Calculated properties

Within DFT (LDA), hexagonal CdSe is found to have a lattice parameter a of 4.253 Å, a c-axis length of 6.951 Å, a density of 5.836 g/cm³, an average nearest-neighbor distance ⟨dNN⟩ of 2.604 Å, a shortest Se–neighbor distance in the first coordination shell of 2.604 Å and a longest Se–X distance (X = first-shell neighbor) of 2.609 Å. Measurements on CdSe (P63mc) find a = 6.05 Å and a density of 5.68 g/cm³ (hexagonal, single crystal, 293 K). Within r²SCAN+D3(BJ), NaInPCl [P2/m, #10] (at 3 GPa) is found to have a mean atomic volume of 21.2 A^3/atom. Within DFT-r2SCAN, ScAlN₂ [P3m1, #156] (+1.5% axial strain along [0001] at fixed cross-section) is found to have a strain energy of 1.816 meV/atom and a uniaxial stress (tension positive) of 3.164 GPa. alpha-AgF₂ (uniaxial [100] strain of -2%) was studied in r²SCAN+D3(BJ), where its electronic DOS in a window of about ±0.4 eV centered on the Fermi energy equals 0.527 states/eV per atom, its strain energy equals 0.744 meV/atom and its uniaxial stress (tension positive) equals -0.769 GPa. Within MS2, wurtzite AlSb is found to have a formation energy per atom of -0.23 eV atom⁻¹. In the lab, AlSb (zincblende, F-43m) shows a formation enthalpy of -50.2 kJ/mol (300 K). ilmenite-type MnGeO₃ [R-3, #148] (+2.4% isotropic strain within the (0001) plane) was studied in DFT-PBEsol, where its magnetic moment equals 0.00 μB per atom. Within DFT-PBE, GaAl₂PAs₂ [Cm, #8] (under biaxial strain of -2.25% in the (001) plane, other dimensions fixed) is found to have an electron effective mass m* of 0.34 m₀. GeSnO4 [P-4m2] was studied in GLLB-SC, where its theoretical smallest direct gap equals 2.331 eV. LaB2C2 [P4/mbm] (+1.5% uniaxial strain along [110]) was studied in DFT-PBEsol, where its electronic DOS in a window of about ±0.2 eV centered on the Fermi energy equals 0.196 states/eV per atom, its strain energy equals 3.129 meV/atom and its uniaxial stress (tension positive) equals 6.270 GPa. Within DFT-PBE, Ge₃Si₃N₈ [C2, #5] (uniaxial [100] strain of -1%) (remark: doubtful) is found to have a directionally averaged hole effective mass (harmonic mean) of 1.401 m₀. CuCo₂O₄ spinel (+1.6% isotropic strain within the (001) plane) was studied in PBE+U (remark: doubtful: the cells may be in different spin or electronic states, so their differences needn't come from the stated change), where its magnetic moment equals 0.97 μB per atom. Within WC, an isolated sheet of HfZrS₂Se₂ (under an in-plane biaxial strain of -1%) is found to have an electron affinity (EA) of 5.49 eV. Within rev-vdW-DF2, SnPt₂S₆ [P-31m, #162] (+1% isotropic strain within the (0001) plane) is found to have an electron effective mass m* of 0.80 m₀. Within GW (G₀W₀@PBE), CsPbCl3 [R3m] (+0.5% biaxial strain in the (0001) plane) is found to have a theoretical smallest direct gap of 3.178 eV. Within SCAN, HfVW₂Si₄ [Pmm2, #25] (lattice fixed to that of HfTiW₂Si₄) is found to have an electronic DOS in a window of about ±0.2 eV centered on the Fermi energy of 0.530 states/eV per atom. CdZnO₂ [R3m, #160] was studied in DFT-PBE (remark: without LO-TO splitting), where its highest phonon wavenumber at q = 0 (without LO–TO splitting) equals 511 cm^-1. Ir₃Te₅Se [Cm, #8] (+1.6% isotropic strain within the (010) plane) was studied in DFT (LDA), where its electronic DOS in a window of about ±0.2 eV centered on the Fermi energy equals 0.211 states/eV per atom. Within SevenNet-l3i5 (machine-learned potential), Pb₂ZrSnO₆ [Pmm2, #25] (remark: without LO-TO splitting) is found to have a highest phonon wavenumber at q = 0 (without LO–TO splitting) of 674 cm^-1. Within RPBE, NbWSe4 [Cm] is found to have an electronic DOS in a window of about ±0.2 eV centered on the Fermi energy of 0.503 states/eV per atom. Within DFT-PBEsol, Al [Fm-3m, #225] is found to have an electronic DOS in a window of about ±0.2 eV centered on the Fermi energy of 0.383 states/eV per atom, a mean magnitude of the group velocity on the Fermi surface of 14.96 10⁵ m/s, a Hill-averaged shear modulus GH of 34.97 GPa, an E_VRH of 91.92 GPa, an elastic stiffness constant C11 of 121.9 GPa and an elastic stiffness constant C12 of 62.90 GPa. As measured, Al (Fm-3m) has a shear modulus of 26.5 GPa (298 K), a Young's modulus of 70 GPa (bulk), a C11 of 108 GPa (fcc, single crystal, 298 K) and a C12 of 62 GPa (fcc). spinel CdCr₂O₄ [Fd-3m, #227] (FM state) was studied in DFT-PBE (remark: doubtful: it includes the strain energy of another functional's geometry), where its formation energy per atom equals -1.83 eV atom⁻¹. Within PBE+U, rock-salt CdO is found to have a mean atomic volume of 13.6 A^3/atom. In the lab, CdO (Fm-3m) shows a volume of 12.95 Å³/atom (diffraction). TaNbGe2Si2 [Cm] was studied in DFT-PBE, where its mean atomic volume equals 15.8 A^3/atom. Within MACE-MPA-0 (machine-learned potential), Hf₂SnSiO₈ [Imm2, #44] is found to have a B0 of 203 GPa.